Calculated properties

In experiments on AlGaO3 (alloy, R-3c), the band gap is 6.45 eV (film, XPS energy-loss onset). Within PBEsol, monoclinic AlGaO$_{3}$ (space group Cm) ((100) plane strained biaxially by +1.5%, remaining dimensions unchanged) is found to have a calculated lowest direct bandgap of 3.044 eV.
A two-dimensional crystal of I$_{4}$NbS$_{2}$Se$_{2}$Ta (uniaxial strain of +3% in the sheet plane, transverse to the shortest primitive vector) was studied in HSE06@PBE, where its calculated lowest direct bandgap equals 2.263 eV.
Within PBE, tetragonal C$_{2}$Hf$_{2}$NTi (space group I4mm) is found to have an average DOS within approximately ±0.2 eV of the Fermi level of 0.222 states/eV per atom.
orthorhombic ordered W$_{0.25}$Mo$_{0.75}$Te$_{2}$ (space group Pmm2) was studied in r2SCAN+rVV10, where its density ρ equals 7.999 g/cc, its mean nearest-neighbor separation equals 2.724 angstrom, its a-axis lattice constant equals 3.547 angstrom, its unit-cell edge length b equals 14.22 angstrom, its length of lattice vector c equals 6.145 angstrom and its mean Te-site bond distance (CN = 3) equals 2.725 angstrom.
Within PBE, cubic Co$_{3}$NiSi$_{8}$ (space group Pm-3m) is found to have an atomic volume of 12.9 Å^3/atom.
cubic CsSnBr3 (space group Pm-3m) (+2% uniaxial strain along [110]) was studied in PBEsol, where its calculated band gap equals 0.58 eV.
Cr3MnGaIn (space group P4mm) was studied in PET-OMat-S (machine-learned potential), where its single-crystal elastic constant C44 equals 93.18 GPa.
Within PBE+D3(BJ)+U, tetragonal AsRbSZn$_{2}$ (space group I-4m2) (remark: doubtful: the cell is unstable against strain in DFT) is found to have a single-crystal elastic constant C11 of 71.81 GPa, a single-crystal elastic constant C12 of 31.03 GPa, a single-crystal elastic constant C13 of 15.17 GPa, a single-crystal elastic constant C33 of 94.97 GPa and a single-crystal elastic constant C44 of -3.32 GPa.
Within MACE-MPA-0 (machine-learned potential), monoclinic Ge$_{3}$N$_{8}$Si$_{2}$Sn (space group Pm) is found to have an incompressibility of 167 GPa.
Ir4GeSi3 (space group R3) was studied in vdW-DF-C09 (remark: doubtful), where its average DOS within approximately ±0.2 eV of the Fermi level equals 0.102 states/eV per atom.
CrNO4 (space group Cmcm) was studied in PBEsol, where its average DOS within approximately ±0.4 eV of the Fermi level equals 0.317 states/eV per atom, its spin polarization P close to the Fermi level equals 78.39 % and its maximum local spin moment equals 1.158 Bohr magnetons.
tetragonal BO$_{4}$Sb (space group I4$_{1}$/amd) was studied in r2SCAN+D3(BJ) (remark: without LO-TO splitting), where its top zone-centre optical mode equals 984 1/cm.
In the lab, BiFeO3 (rhombohedrally distorted perovskite, R3c) at ambient pressure shows an ordered moment of 4.11 μB (single crystal, for Fe). rhombohedral BiFeO$_{3}$ (space group R3c) (under an applied pressure of 5 GPa) was studied in HSE03, where its calculated lowest direct bandgap equals 2.947 eV and its maximum local spin moment equals 3.883 Bohr magnetons.
Within PBE, orthorhombic BiO$_{6}$Pb$_{2}$Ta (space group Amm2) is found to have an a-axis lattice constant of 8.110 angstrom, a unit-cell edge length b of 6.394 angstrom, a length of lattice vector c of 6.906 angstrom, a density ρ of 8.350 g/cc and a mean nearest-neighbor separation of 2.079 angstrom.
Experiment gives GaP (wurtzite, P63mc) a band gap of 2.13 eV (nanostructure, 4 K). Within HSE06@PBE, hexagonal GaP is found to have a calculated lowest direct bandgap of 2.026 eV.
In experiments on Ge0.25Si0.75 (diamond-type random alloy, Fd-3m), the highest zone-centre phonon is 502 cm⁻¹ (film, 300 K, Raman scattering). Within GFN1-xTB (tight binding), monoclinic ordered Ge$_{0.25}$Si$_{0.75}$ (space group P2/m) ((100)-plane biaxial strain: -0.8%) (remark: without LO-TO splitting) is found to have a top zone-centre optical mode of 450 1/cm.
Experiment gives Si3N4 (Fd-3m) a formation enthalpy of -776 kJ/mol (powder, oxide melt drop solution calorimetry). Within LAK, gamma-Si3N4 (space group Fd-3m) (remark: doubtful: it includes the strain energy of another functional's geometry) is found to have a formation energy per atom of -1.04 eV per atom.
Within LDA, IrSn2 (space group Fm-3m) (remark: without LO-TO splitting) is found to have a top zone-centre optical mode of 154 1/cm.
monoclinic In$_{6}$Se$_{7}$ (space group P2$_{1}$/m) (ε = +2% along [100], all other strain components zero) was studied in PBE, where its energy difference ΔE with respect to the unstrained lattice equals 1.889 meV per atom and its uniaxial stress (tension positive) equals 1.165 GPa.
Within PBE, monoclinic CdGa$_{2}$MgO$_{8}$Sc$_{2}$ (space group Pm) is found to have an electron effective mass of 0.37 m_0.
Within SevenNet-0 (machine-learned potential), TaWTe8 (space group P422) (-1.5% uniaxial strain along [001], other dimensions held) (remark: doubtful: it relaxed to a cell whose proportions differ from the given one's by over 8%) is found to have an energy difference ΔE with respect to the unstrained lattice of 0.714 meV per atom and a uniaxial stress (tension positive) of -0.522 GPa.
trigonal ordered InSe$_{0.25}$S$_{0.75}$ (space group P3m1) was studied in PBE+D3(BJ), where its formation energy per atom equals -0.56 eV per atom.
tetragonal SSe$_{2}$TeZn$_{4}$ (space group I-4) was studied in PBE, where its a-axis lattice constant equals 5.780 angstrom, its length of lattice vector c equals 11.53 angstrom, its density ρ equals 4.993 g/cc, its mean nearest-neighbor separation equals 2.448 angstrom, its shortest Te–neighbor distance in the first coordination shell equals 2.626 angstrom and its maximum first-shell bond length around tellurium equals 2.626 angstrom.
L12 Co$_{3}$Ti (space group Pm-3m) was studied in PW91, where its average DOS within approximately ±0.2 eV of the Fermi level equals 1.333 states/eV per atom, its mean magnitude of the group velocity on the Fermi surface equals 2.315 10⁵ m/s, its spin polarization P close to the Fermi level equals -40.02 % and its maximum local spin moment equals 0.924 Bohr magnetons.
cubic CCa$_{3}$Te (space group Pm-3m) was studied in PBEsol+D3(BJ), where its atomic volume equals 23.2 Å^3/atom.
Within HSE06, a two-dimensional crystal of BiSc$_{3}$Se$_{2}$Te$_{4}$ (remark: doubtful) is found to have an electron affinity of 4.75 eV.
Within PET-OMat-S (machine-learned potential), orthorhombic Ag$_{5}$CuSn$_{2}$ (space group Pmm2) ((010)-plane biaxial strain: -3%) is found to have an energy difference ΔE with respect to the unstrained lattice of 7.226 meV per atom and a mean biaxial stress (tension positive) of -2.054 GPa.
Within PBE+D3(BJ), trigonal S$_{5}$SeZr$_{3}$ (space group P3m1) is found to have a density ρ of 4.259 g/cc, a mean nearest-neighbor separation of 2.571 angstrom, an a-axis lattice constant of 3.652 angstrom and a mean Zr-site bond distance (CN = 6) of 2.578 angstrom.
Within PET-OMat-S+D3(BJ) (machine-learned potential), monoclinic Hg$_{2}$O$_{4}$S (space group P2/c) ((001) plane strained biaxially by -3%, remaining dimensions unchanged) is found to have an energy difference ΔE with respect to the unstrained lattice of 10.42 meV per atom and a mean biaxial stress (tension positive) of -3.329 GPa.
Experimentally, unstrained BiSbSe2Te (alloy, R-3m) has a band gap of 0.16 eV (300 K, onset of infrared transmittance). rhombohedral BiSbSe$_{2}$Te (space group R3m) ((0001)-plane biaxial strain: +2.4%) was studied in GW (G0W0@PBE), where its calculated band gap equals 0.51 eV.
Within PBE+D3, monoclinic Cl$_{4}$CuIn (space group C2/m) is found to have an electron effective mass of 0.60 m_0.
monoclinic AlInN$_{6}$Sc$_{2}$Y$_{2}$ (space group P2/m) was studied in LDA, where its calculated lowest direct bandgap equals 0.804 eV.